First-principles data

[DFT-r2SCAN] YPbGe (Cmcm): volume = 25.2 Å³/atom
[DFT-r2SCAN] NiCd (Cmcm): volume = 15.0 Å³/atom [measured: NiCd (Fd-3m): volume 15.41 Å³/atom (293 K, diffraction)]
[DFT-r2SCAN] BaSrTi2O6 (R3m): volume = 12.5 Å³/atom
[r2SCAN+rVV10] Na2Si4O9 (P63/m): volume = 11.1 Å³/atom
[DFT-HSE06] Cs2InAlF6 (Fm-3m): volume = 18.8 Å³/atom
[DFT-r2SCAN] PdCu3As (P21/m): volume = 13.3 Å³/atom
[r2SCAN+rVV10] KSrAuTe (P4/mmm): volume = 36.2 Å³/atom
[DFT-r2SCAN] Co2FeSi (Cmcm), no spin: volume = 10.2 Å³/atom
[DFT-r2SCAN] Pt8Ge5As3Se8 (P1): volume = 18.9 Å³/atom
[r2SCAN+rVV10] Na3TlLa4Se8 (R-3m): volume = 29.3 Å³/atom
[DFT-r2SCAN] Be2HfN2 (P63/mmc): volume = 8.4 Å³/atom
[r2SCAN+D4] YSiTe3 (R-3): volume = 33.6 Å³/atom
[DFT-PBEsol] ScWC (Imma): volume = 14.1 Å³/atom
[r2SCAN+rVV10] Cs2TeSe3 (P21/c): volume = 39.8 Å³/atom
[DFT-r2SCAN] Cd2SiSeF6 (I-42d): volume = 15.3 Å³/atom
[r2SCAN+D4] Sb9Te (R-3m): volume = 31.2 Å³/atom
[DFT-HSE06] Si32C31 (P-42m): volume = 10.4 Å³/atom
[DFT-r2SCAN] YHf2Au7 (P4/nmm): volume = 19.0 Å³/atom
[r2SCAN+rVV10] BiGa2O3F3 (P31m): volume = 12.8 Å³/atom
[DFT-r2SCAN] SrTaF7 (P21/m): volume = 13.1 Å³/atom
[DFT-r2SCAN] SrSn3Nb8O24 (C2): volume = 13.0 Å³/atom
[DFT-r2SCAN] BaMo2O5 (P2/m): volume = 12.3 Å³/atom
[DFT-r2SCAN] Ba35PtO36 (Amm2): volume = 20.4 Å³/atom
[r2SCANh] Ca2Sn2OsO4(SO4)5 (P1): volume = 15.1 Å³/atom
[DFT-r2SCAN] TiIrGe (F-43m): volume = 17.3 Å³/atom
[r2SCAN+rVV10] Ag8Cd3MnSn3SiTe12S4 (Pm): volume = 29.9 Å³/atom
[DFT-r2SCAN] Sc4Ti3N5 (P63/mmc): volume = 12.2 Å³/atom
[DFT-r2SCAN] Mn3Si5 (P-4n2): volume = 11.9 Å³/atom
[r2SCAN+U] Ba3FeMo2O12 (C2/c): volume = 16.4 Å³/atom
[DFT-r2SCAN] Bi3Sc9N8 (P-3m1): volume = 14.9 Å³/atom
[DFT-r2SCAN] Ga2AlN3 (I-4m2): volume = 11.1 Å³/atom
[DFT-r2SCAN] Ti5TaBi2 (P4/mmm): volume = 18.9 Å³/atom